wurtzite ZnO(10-10) surface in P6_3mc, 11.4 Å film; PBE+D3 (remark: doubtful: it includes the strain energy of another functional's geometry); surface energy 1.15 J/m²
LiAsSe2(010) surface in Cc, 5.4 Å film; GGA-PBE (remark: doubtful: it includes the strain energy of another functional's geometry); surface energy 0.12 J/m²
ordered W0.5Mo0.5Se2 in Pmmn, two-dimensional (2D) nanosheet, 2 layers; GGA-PBEsol; calculated band gap 1.13 eV [measured: W0.5Mo0.5Se2 (monolayer, P63/mmc): optical gap 1.57 eV (monolayer, 300 K, photoluminescence)]
B20 CoSi in P2_13; rVV10 (remark: doubtful: it includes the strain energy of another functional's geometry); formation energy -0.50 eV per atom [measured: formation enthalpy -24 kcal/mol (FeSi type)]
CuPt-ordered InAlP2 in R3m, (11-20) surface, 8.0 Å film; AM05; electron affinity 4.07 eV
Ag2PdSn in Pmmn; PET-MAD-S 1.6 (machine-learned potential); formation energy -0.15 eV per atom
Mn3Ge(0001) surface in P6_3/mmc, 8.3 Å film; GGA-PBE; surface energy 1.87 J/m²
pyrolusite (MnO2); GGA-PBEsol (remark: not the ground state); largest spin moment on one atom 2.667 μB [measured: ordered moment 2.34 μB (rutile, for Mn, neutron scattering)]
ordered In0.5Ga0.5Se in P-3m1; PBEsol+D3(BJ); hole mass (harmonic mean over directions) 0.117 m_e
AlS in P6_3mc, Br-on-S substitution (Br_S) (site 1 of 4), 1 in 24; PBE+D3(BJ) (remark: doubtful); net spin moment of the cell 0.370 μB; largest spin moment on one atom 0.013 μB
FeIn2S4 in I41/amd, N substituting for S, 1 in 16; GGA-PBEsol (remark: doubtful: the result may have an error that comes from the set-up or the analysis); largest spin moment on one atom 3.095 μB
BiSb3SeTe5 in Cm, neutral Te vacancy (site 2 of 5), 30-atom cell, from the pure elements; PET-OMAD-S+D3(BJ) (machine-learned potential); formation energy 1.54 eV
Nb2SeS3Br4 in Cm, two-dimensional (2D) nanosheet, 3 layers; HSE06@PBE; calculated smallest direct gap 2.120 eV
HfSnS4 in Imma; r²SCAN; lattice constant a 7.295 Å; lattice constant b 7.346 Å; lattice constant c 10.51 Å; density 5.018 g/cm³; mean distance to the nearest neighbour 2.550 Å; shortest distance between two atoms 2.541 Å
B12AsP in R3m; GGA-PBEsol; mean electronic relative permittivity 7.670; long-wavelength refractive index (mean over directions) 2.769; birefringence (extraordinary less ordinary index) 0.021
Ni2CuZn(110) surface in Fm-3m, 6.0 Å film; GGA-PBEsol (remark: doubtful); density of states within about 0.2 eV of the Fermi level 0.685 states/eV per atom
SrPd2As2 in I4/mmm, Ag substituting for Pd, 10% Ag; r²SCAN; lattice constant a 4.392 Å; lattice constant c 10.42 Å; mean distance from the doped site to its 4 nearest neighbours 2.659 Å; change in volume per atom 0.847 %
Co3Pd in Imm2, (100) surface, 7.7 Å film; GGA-PBE; density of states within about 0.2 eV of the Fermi level 1.050 states/eV per atom; spin polarisation near the Fermi level -82.66 %; largest spin moment on one atom 2.037 μB
GeSi2(010) surface in Imm2, 5.9 Å film, hydrogen-capped; r²SCAN; calculated smallest direct gap 1.761 eV
Y3InP4 in Pm-3m, neutral missing P atom (V_P) (next to 2 In and 4 Y), 32-atom cell; r²SCAN; density of states within about 0.4 eV of the Fermi level 0.207 states/eV per atom
FeCo2Si in Fm-3m, neutral Si vacancy, 32-atom cell, from the pure elements; PET-OMat-S (machine-learned potential); formation energy 2.36 eV
LaCuOS(100) surface in P4/nmm, 8.0 Å film; r2SCAN+D4; ionization potential 4.06 eV
delta′-NbN in P6_3/mmc; r²SCAN; volume 10.7 Å³ per atom [measured: volume 10.55 Å³/atom (diffraction)]
ordered Cd0.5Zn0.5O in P3m1, neutral missing Zn atom (V_Zn) (site 2 of 2), 32-atom cell, from the pure elements; GGA-PBE; formation energy 5.03 eV